r²SCAN predicts that U3Fe3Sb4 (I-43d) has a computed band gap of 0.00 eV.

In experiments on LiVO3 (C2/c), the band gap is 3.1 eV (powder, 295 K, diffuse reflectance). PBE gives LiVO3 (R3c) a computed least direct gap of 2.70 eV.

r2SCAN+rVV10 predicts that PdGa2Br8 (C2/m) has a density of 4.31 g/cm³, an energy above competing phases of 1 meV/atom and a cohesive energy of 2.80 eV/atom.

r2SCAN+rVV10 gives LiPH2 (Fddd) a volume of 13.7 Å³ per atom.

PBEsol, harmonic predicts that MgRuRhSb (P4/nmm) (element: Sb) has a lowest optical phonon at Γ (negative if imaginary) by PBEsol of 109 cm⁻¹, a highest phonon at Γ without the LO shift by PBEsol of 322 cm⁻¹, a lowest phonon among the waves that double the cell (negative if imaginary) by PBEsol of 74 cm⁻¹, a most imaginary phonon (negative, or 0 if there is none) by PBEsol of 0 cm⁻¹, a top of the phonon spectrum by PBEsol of 322 cm⁻¹ and a mean phonon frequency by PBEsol of 186 cm⁻¹.

G0W0@r2SCAN predicts that In3AlSe6 (Pm) has a least direct gap by G0W0 from r2SCAN of 1.80 eV and an excess of the least direct gap over the band gap by G0W0 from r2SCAN of 0.08 eV.

Experimentally, RbAu (Pm-3m) has a volume of 34.41 Å³/atom (293 K, diffraction). r²SCAN gives RbAu (P-1) a volume of 33.7 Å³ per atom.

HSE06 gives Ra2SrF6 (P-62m) (remark: without LO-TO splitting) a top optical phonon of 345 cm⁻¹.